LaF3 (P63/mmc): calculated and measured properties

### Lattice constant a
| source | value | notes |
|---|---|---|
| lab | 4.148 Å | tysonite, hexagonal |
| lab | 4.149 Å | 290 K, Z=2 subcell |
| HSE | 4.163 Å | calculated |
| GGA-PBEsol | 4.124 Å | calculated |

### Volume
| source | value | notes |
|---|---|---|
| lab | 13.70 Å³/atom | diffraction |
| PBEsol+D3(BJ) | 13.34 Å³/atom | calculated |
| r2SCAN+rVV10 | 13.58 Å³/atom | calculated |
| r2SCAN+D4 | 12.71 Å³/atom | calculated |
| GGA-PBEsol | 13.45 Å³/atom | calculated |
| rev-vdW-DF2 | 13.75 Å³/atom | calculated |
| PET-MAD-S 1.6 (machine-learned potential) | 13.75 Å³/atom | calculated |
| r²SCAN | 13.75 Å³/atom | calculated |
| optB86b-vdW | 13.71 Å³/atom | calculated |
| HSE | 13.78 Å³/atom | calculated |
| SevenNet-0 (machine-learned potential) | 14.03 Å³/atom | calculated |
| the RPA on the volume (on PBE's orbitals) | 13.73 Å³/atom | calculated |
| BEEF-vdW | 14.33 Å³/atom | calculated |
| HSE06+D3 | 13.48 Å³/atom | calculated |
| PBE0 | 13.77 Å³/atom | calculated |

### Lattice constant c
| source | value | notes |
|---|---|---|
| lab | 7.354 Å | tysonite, hexagonal |
| GGA-PBEsol | 7.282 Å | calculated |
| HSE | 7.348 Å | calculated |